Compound & Space group & Case & Functional & Remark & Cell volume per atom [Å³ per atom] & expt. \\
\hline
HfCoGa5 & P4/mmm & +0.5% biaxial strain in the (001) plane & optB88-vdW & - & 16.5 & - \\
FeCo2Pt & Fm-3m & - & DFT-r2SCAN & - & 12.6 & - \\
Pb$_{2}$SnNb$_{3}$O$_{9}$ & P$\bar{3}$m1 & - & DFT-r2SCAN & - & 13.3 & - \\
ordered Sn$_{0.125}$Ge$_{0.625}$Si$_{0.25}$ & R3m & at 1.5 GPa & DFT-PBE & - & 23.8 & - \\
Zr$_{2}$HfCN$_{2}$ & P3m1 & - & MACE-MPA-0 (machine-learned potential) & - & 12.3 & - \\
ordered As$_{2}$Se$_{0.5}$S$_{0.5}$ & P$\bar{3}$m1 & - & PBE+D3(BJ) & doubtful: it relaxed to a cell whose proportions differ from the given one's by over 8% & 20.6 & - \\
ordered Ge$_{0.25}$Si$_{0.75}$O$_{2}$ & C2 & at 16 GPa & DFT-PBEsol & - & 10.1 & - \\
CoNi$_{3}$Si$_{4}$ & Pmc2$_{1}$ & +1.6% biaxial strain in the (001) plane & DFT-PBE & - & 12.3 & - \\
TiSnS$_{3}$Se & P3m1 & - & DFT (LDA) & - & 20.3 & - \\
ordered Cd$_{0.25}$Mg$_{0.75}$S & Amm2 & - & PET-OMAD-S+D3(BJ) (machine-learned potential) & - & 23.3 & - \\
ordered Cd$_{0.2}$Zn$_{0.8}$Se & I$\bar{4}$m2 & - & MACE-MPA-0 (machine-learned potential) & - & 24.9 & - \\
KCdSb & P4/nmm & -2% biaxial strain in the (001) plane & DFT-PBEsol & - & 30.4 & - \\
half-Heusler MgCuSb & - & -0.75% biaxial strain in the (001) plane & PET-MAD-S 1.6 (machine-learned potential) & - & 19.5 & unstrained MgCuSb (F-43m): volume = 19.55 Å³/atom (diffraction) \\
Hf4S7Te & R3m & - & MACE-MPA-0 (machine-learned potential) & - & 24.4 & - \\
Ta$_{5}$NbN$_{3}$ & Cm & +2% biaxial strain in the (001) plane & DFT-r2SCAN & - & 13.7 & - \\
RhCo & R$\bar{3}$m & at 3 GPa & DFT-PBEsol & - & 12.1 & - \\
NaPb$_{3}$ & Pm$\bar{3}$m & - & DFT (LDA) & - & 27.3 & volume = 28.93 Å³/atom (diffraction) \\
CaMg$_{2}$Bi$_{2}$ & P$\bar{3}$m1 & - & DFT-PBEsol & - & 29.5 & volume = 29.76 Å³/atom (diffraction) \\
TiIn & R$\bar{3}$m & - & DFT-PBE & - & 20.1 & - \\
TiHfCN & P4/mmm & +2% biaxial strain in the (001) plane & DFT-PBE & - & 11.4 & - \\
HoMnRh & Pnma & - & DFT-PBE & - & 19.0 & - \\
In$_{3}$GaNAs$_{3}$ & Pmm2 & - & GFN1-xTB (tight binding) & - & 23.1 & - \\
BiInSe2Te & R3m & - & vdW-DF-C09 & - & 28.9 & - \\
lanthanum yttrium oxide (LaYO$_{3}$) & R$\bar{3}$c & at 2 GPa & DFT-PBE & - & 15.5 & - \\
ordered K$_{0.5}$Na$_{0.5}$Cl & P$\bar{3}$m1 & +1.5% biaxial strain in the (0001) plane & rev-vdW-DF2 & - & 26.9 & - \\
rutile vanadium dioxide & - & - & PET-OMat-S (machine-learned potential) & doubtful: it relaxed to a cell whose proportions differ from the given one's by over 8% & 10.3 & volume = 9.77 Å³/atom (diffraction) \\
K$_{2}$HgAs & P6$_{3}$/mmc & - & PET-MAD-S 1.6 (machine-learned potential) & - & 31.5 & - \\
Ru$_{3}$Co$_{2}$Al$_{5}$ & P2/m & +0.5% uniaxial strain along [100] & DFT-PBE & - & 12.9 & - \\
HfSiO4 & F-43m & - & SCAN & - & 22.6 & HfSiO4 (I41/amd): volume = 10.73 Å³/atom (diffraction) \\
GaAlP2 & Pmc21 & - & PET-OMat-S (machine-learned potential) & - & 20.9 & - \\
ZrTi3O8 & Pm & - & DFT-PBEsol & - & 17.5 & - \\
cadmium gallate spinel & - & - & DFT-PBE & - & 11.9 & - \\